[DFT-HSE06] cubic HgMoF6 in Fm-3m, no. 225: calculated band gap = 0.41 eV
[optB88-vdW] fcc Ir, +1.5% shear, axes [110] and [001]: calculated band gap = 0.00 eV [lab value: unstrained Ir (Fm-3m): band gap 0 eV (a metal, no gap)]